First-principles data

Pt2Si (P63/mmc), at a pressure of 4 GPa
functional: r2SCAN+rVV10
atomic volume: 14.5 Å³/atom
experiment: Pt2Si (I4/mmm) at ambient pressure: volume = 15.49 Å³/atom (diffraction)

K2MgSnO4 (F-43m)
functional: GGA-PBE
atomic volume: 21.9 Å³/atom

Ba2TiRuO6 (Amm2)
functional: SevenNet-0 (machine-learned potential)
atomic volume: 13.4 Å³/atom

Sr3Ru2SnO9 (P4/mmm), +2% equibiaxial strain in (110)
functional: GGA-PBE
atomic volume: 13.3 Å³/atom

ordered Hf0.25Ti0.75N (R-3m)
functional: GGA-PBEsol
atomic volume: 9.8 Å³/atom

Ca2SrTi3O9 (Amm2), -1.5% strain applied along the [100] axis
functional: rigid-ion Morse (force field)
remark: doubtful
atomic volume: 11.6 Å³/atom

zinc blende GeC (F-43m)
functional: r²SCAN
atomic volume: 11.9 Å³/atom

ScPb2PTe6 (Fm-3m)
functional: PET-MAD-S 1.6 (machine-learned potential)
atomic volume: 32.3 Å³/atom

Au8O3S (P-42m), +0.8% equibiaxial strain in (001)
functional: GGA-PBEsol
atomic volume: 18.7 Å³/atom

ZrVTi2Si4 (Pmmm)
functional: GGA-PBEsol
atomic volume: 14.7 Å³/atom

Sn2HfGeSi2N8 (Cm), -1.6% uniaxial strain along [001]
functional: SevenNet-0+D3(BJ) (machine-learned potential)
atomic volume: 11.0 Å³/atom

double perovskite Ba2CoMoO6
functional: SevenNet-0 (machine-learned potential)
remark: not the ground state
atomic volume: 13.8 Å³/atom
experiment: volume = 13.22 Å³/atom (diffraction)

ordered Mg0.4Zn0.6Te (R3m)
functional: GGA-PBEsol
atomic volume: 30.0 Å³/atom

CrReS6 (P4/m), at a pressure of 10 GPa
functional: PET-OMAD-S (machine-learned potential)
atomic volume: 17.6 Å³/atom

KAsO3 (Fd-3m), at 12 GPa
functional: GGA-PBE
atomic volume: 11.8 Å³/atom
experiment: KAsO3 (P21/c) at ambient pressure: volume = 17.39 Å³/atom (300 K, diffraction)

InGaAlSb3 (P3m1), +1.5% uniaxial strain along [1-100]
functional: r²SCAN
atomic volume: 31.4 Å³/atom